Simulation summary

With r²SCAN+D3(BJ), we obtain for AgNaBr₂ in P4/mmm a V/N of 24.4 Å³/atom.

With r2SCAN meta-GGA, we obtain for ordered Ta₀.₅Nb₀.₅Ag in P4/mmm a V/N of 17.3 Å³/atom.

Calculations on GaBP2 in R3m with PET-OMAD-S (machine-learned potential) yield a V/N of 15.5 Å³/atom.

With DFT (PBEsol), we obtain for calcium digermanide in I4/mmm a V/N of 23.4 Å³/atom.

With r2SCAN meta-GGA, we obtain for WZrN in P3m1 a V/N of 13.9 Å³/atom.

With DFT-LDA, we obtain for wurtzite gallium nitride in P6₃mc (under an applied pressure of 12 GPa) a V/N of 10.6 Å³/atom. Experimentally, GaN (P63mc) at ambient pressure has a volume of 11.52 Å³/atom (diffraction).

With PET-OMAD-S (machine-learned potential), we obtain for TiHf₂B₆ in R-3m a V/N of 9.3 Å³/atom.

With Buckingham (force field), we obtain for anatase TiO2 in I41/amd (+3% biaxial strain in the (110) plane) a V/N of 11.7 Å³/atom. In experiments on unstrained TiO2 (I41/amd), the volume is 11.36 Å³/atom (diffraction).